First-principles data

Q: What does HSE06 hybrid DFT give for LaNiO₃ (#11) (remark: the magnetic order is undecided)?
A: The magnetic moment per atom is 0.20 μ_B/atom.

Measurements on Nd7VO4Se8 (Pbam) find a volume of 22.28 Å³/atom (diffraction).
Q: What does r2SCAN meta-GGA give for Nd7VO4Se8 (Pbam)?
A: The volume per atom is 22.9 A^3/atom.

Task: estimate the optB86b-vdW result for Au₂NbTi₂ (#139).
Answer: calculated density 11.41 g/cc and D(E_F) 1.16 per eV per atom

Q: What does r2SCAN+U give for CoO₂₄P₆Ti₄ (#148)?
A: The calculated electronic band gap is 3.15 eV.